Simulation summary

As measured, Bi2Te2S (R-3m) has a band gap of 0.22 eV (polycrystal, from the Seebeck coefficient against temperature).
Q: What does HSE06 give for tetradymite (Bi₂Te₂S)?
A: The theoretical Eg^dir is 0.78 eV.

Task: estimate the HSE06 result for Na2PdTe2 (Immm).
Answer: theoretical Eg^dir 1.42 eV and density 4.92 g cm⁻³